Simulation summary

At the PBE level, cubic PbZrO3 (remark: doubtful) shows a calculated minimum direct band gap of 2.447 eV.

At the LDA level, Pt3Co5Si8 (Cm, monoclinic) (remark: doubtful: it includes the strain energy of another functional's geometry) shows a formation energy of -0.7 eV/atom.

According to PBEsol, CdSnAs2 (R3m, rhombohedral) has a cell volume per atom of 28 Å³ per atom.

According to PET-OMat-S (machine-learned potential), Nb2S5 (I4/mmm, tetragonal) (at 7.5 GPa) (remark: doubtful: it relaxed to a cell whose proportions differ from the given one's by over 8%) has a cell volume per atom of 27 Å³ per atom.

According to r2SCAN, Na2FeCr3O8 (C2/m, monoclinic) has a maximum site-projected spin moment of 4.000 μ_B.

At the PBE level, Cu4In3Sn (Pmm2, orthorhombic) (+2% uniaxial strain along [100], other dimensions held) shows a mean nearest-neighbour distance of 2.662 Å, a distance from tin to the closest atom in its first coordination shell of 2.777 Å and a first-shell Sn bond distance (max.) of 2.843 Å.

At the PBE+U level, Ba3NiGaO6 (R-3c, rhombohedral) shows a cell volume per atom of 15 Å³ per atom.

According to RPBE, PbGe3 (P6_3mc, hexagonal) has a DOS near EF (about ±0.2 eV) of 0.158 states/eV per atom.

At the PET-OMAD-S (machine-learned potential) level, NaLiSn4As4 (P2/m) (+1.6% biaxial strain in the (001) plane) shows a strain energy of 3.530 meV per atom and a mean in-plane stress σ∥ (positive = tensile) of 1.420 GPa.

According to LDA, CuZnO2 (Pmma) has a formation energy of -0.9 eV/atom.

According to PBE, YReOs2Si2 (Cmmm) (at 1.5 GPa) has a first-shell Os bond distance (max.) of 2.779 Å and a ΔV/V0 of -0.688 %.

Experimentally, unstrained NaNbO3 (Pbcm) has a smallest direct gap of 4.45 eV (295 K, spectroscopic ellipsometry). According to PBE0, NaNbO3 (R3m, rhombohedral) (+1.6% biaxial strain in the (0001) plane) has a calculated minimum direct band gap of 5.641 eV.